crystal	symmetry	case	theory	remark	result	expt.
Li$_2$CaPbCl$_6$	R3, no. 146	under uniaxial strain of +3% in the [0001] direction	HSE06	-	calculated minimum direct band gap 5.407 eV; energy relative to the unstrained structure 1.978 meV per atom; uniaxial stress (+ tensile, − compressive) 0.650 GPa	-
Ba$_5$BiAsO$_2$	Cm, no. 8	-	HSE06	-	V/N 33.1 Å³/atom	-
WTi$_2$S$_6$	C2/m, no. 12	-	r2SCAN+rVV10	-	V/N 19.2 Å³/atom	-
lithium aluminium oxide	Cm, no. 8	-	RPA@r2SCAN	-	relative energy vs. I$\bar{4}$2d ordering 112.1 meV per atom	-
Rh$_2$SiAs	Pmc2$_1$, no. 26	-	r2SCAN+SOC	doubtful: it includes the strain energy of another functional's geometry	heat of formation -0.70 eV per atom	-
C$_{10}$H$_{20}$MgO$_{12}$	P$\bar{1}$, no. 2	external pressure of 0.5 GPa	r2SCAN+D3(BJ)	doubtful	hole effective mass m$_h$* harmonically averaged over directions 4.127 m0	-
Ti$_2$Pb$_3$	Fdd2, no. 43	-	r2SCAN	-	density of states within about 0.2 eV of the Fermi energy 0.766 states/eV per atom	-
Ti$_5$Fe	Cmmm, no. 65	-	PET-OMat-S (machine-learned potential)	-	VRH shear modulus G 53.27 GPa; Hill Young's modulus E$_H$ 139.1 GPa; isotropic Poisson ratio (VRH) 0.306; polycrystalline longitudinal sound velocity 6.070 km/s; polycrystalline transverse sound velocity 3.209 km/s; Debye temperature from elastic constants 425.7 K	-
CrB-type manganese monoboride	-	biaxially strained by -0.8% in the (010) plane	PBEsol	-	magnetic moment 0.80 Bohr magnetons per atom	unstrained MnB (Cmcm): saturation moment per atom = 0.77 μB (10 K, vibrating-sample magnetometry)
Cu3Au-type PtNi$_3$	-	(111)-layered antiferromagnetic order	BLYP+SOC	-	magnetic moment 0.00 Bohr magnetons per atom	PtNi3 (Cu3Au type, Pm-3m): saturation moment per atom = 0.415 μB (0 K, ordered state)
HfTiSiGe	P2$_1$/m, no. 11	biaxially strained by +0.8% in the (001) plane	TPSS	-	density of states within about 0.2 eV of the Fermi energy 0.387 states/eV per atom	-
Cd$_6$TeSe$_5$	P1, no. 1	-	PBEsol	-	V/N 25.8 Å³/atom	-
Pt$_3$CuSn$_6$	R$\bar{3}$m, no. 166	-	PET-OMat-S (machine-learned potential)	without LO-TO splitting	highest optical phonon frequency at Γ 209 cm⁻¹	-
scheelite-type lanthanum orthoarsenate	-	-	PBEsol	-	heat of formation -2.43 eV per atom	LaAsO4 (P21/c): formation enthalpy = -1556.9 kJ/mol (298 K)
Sn$_3$Ge$_5$Se$_8$	Cm, no. 8	Cm ordering, 75% unlike pairs	HSE06	-	calculated minimum direct band gap 1.323 eV	-
Ru$_2$Co$_3$Ni$_2$	R3m, no. 160	-	PBEsol	not the ground state	heat of formation 0.16 eV per atom	-